{"compound": "Ag₂InF₅", "space_group": "Cmcm", "system": "biaxial ε∥ = -1%, (010) plane", "method": "evGW0@r2SCAN", "computed minimum vertical band gap [eV]": 4.341}
{"compound": "C₂H₁₂Ga₂N₂", "space_group": "P2₁/c", "method": "DSH", "computed minimum vertical band gap [eV]": 7.881}
{"compound": "wolframite-type gallium orthotantalate", "space_group": "P2/c", "system": "biaxial ε∥ = +1%, (010) plane", "method": "DD-RSH-CAM", "computed minimum vertical band gap [eV]": 6.575}
{"compound": "SbP₃N₄", "space_group": "Cm", "method": "HSE06", "remark": "doubtful: the gap is so narrow that the bands may be crossed or inverted", "computed minimum vertical band gap [eV]": 0.150}
{"compound": "Ca₂CdO₃", "space_group": "Immm", "system": "at the lattice parameters of Ca₂MgO₃", "method": "TM", "computed minimum vertical band gap [eV]": 3.060}
{"compound": "Au2HgGeS4", "space_group": "I-42m", "method": "HSE06", "computed minimum vertical band gap [eV]": 0.264}
{"compound": "ScAlO3", "space_group": "R-3c", "method": "HSE06", "computed minimum vertical band gap [eV]": 5.801}
{"compound": "W2SSe2Te", "space_group": "P3m1", "system": "-0.8% biaxial strain in the (0001) plane", "method": "GW (G0W0@r2SCAN)", "computed minimum vertical band gap [eV]": 1.516}
{"compound": "Bi₂Ge₂O₇", "space_group": "Fd-3m", "system": "+2.4% strain along [001], no Poisson relaxation", "method": "DD-r2SCANH", "computed minimum vertical band gap [eV]": 4.611}
{"compound": "LT-TiPtGe", "method": "MS2", "computed minimum vertical band gap [eV]": 1.967}
{"compound": "BaNiO3", "space_group": "P63mc", "method": "AM05", "computed minimum vertical band gap [eV]": 1.143}
{"compound": "C2H6Hg", "space_group": "P21/c", "method": "HSE06+D3", "computed minimum vertical band gap [eV]": 5.322}
{"compound": "C8H18N2O4", "space_group": "C2/m", "system": "at 1 GPa", "method": "GW (G0W0@r2SCAN)", "computed minimum vertical band gap [eV]": 8.272}
{"compound": "K₂SnCl₄I₂", "space_group": "I4/mmm", "system": "at the lattice parameters of Rb₂SnCl₄I₂", "method": "GW (G0W0@r2SCAN)", "computed minimum vertical band gap [eV]": 3.722, "median optical transition energy [eV]": 10.34}
{"compound": "SbSc₃S₄Te₂", "space_group": "Cm", "method": "HSE06", "computed minimum vertical band gap [eV]": 2.843, "mh* (harmonic average over directions) [m0]": 1.159}
{"compound": "zircon-type hafnium(IV) silicate", "system": "biaxial ε∥ = +1%, (001) plane", "method": "RS-DDH", "computed minimum vertical band gap [eV]": 8.316}
{"compound": "C₆H₉N₃S₂", "space_group": "P2₁", "system": "biaxial ε∥ = +2.4%, (001) plane", "method": "HSE06+D3(BJ)", "computed minimum vertical band gap [eV]": 2.988, "mh* (harmonic average over directions) [m0]": 3.669}
{"compound": "Cd₃Zn₂Te₄Se", "space_group": "Cm", "system": "P = 1.5 GPa", "method": "HSE06", "computed minimum vertical band gap [eV]": 1.617, "mh* (harmonic average over directions) [m0]": 0.249}
{"compound": "Na₃Ba₃As₂Bi", "space_group": "P-62m", "system": "P = 3 GPa", "method": "DD-r2SCANH", "computed minimum vertical band gap [eV]": 1.550}
{"compound": "α-copper(I) gallium oxide", "system": "[1-100], [0001] shear strain component = +2.25%", "method": "B3LYP", "computed minimum vertical band gap [eV]": 4.096, "experiment": "unstrained CuGaO2 (Pna21): band gap = 1.47 eV (powder, diffuse reflectance absorption edge)"}
{"compound": "Ba₂PbUO₆", "space_group": "Fm-3m", "method": "HSE06", "computed minimum vertical band gap [eV]": 2.527}
{"compound": "Ag₂HfSO₆", "space_group": "Fm-3m", "method": "HLE17", "computed minimum vertical band gap [eV]": 2.633}
{"compound": "AgAlGeO4", "space_group": "I-4", "system": "+1.2% biaxial strain in the (001) plane", "method": "DD-PBE0", "computed minimum vertical band gap [eV]": 3.507}
{"compound": "HfClI3", "space_group": "P63mc", "method": "r2SCAN+D3(BJ)", "computed minimum vertical band gap [eV]": 3.325}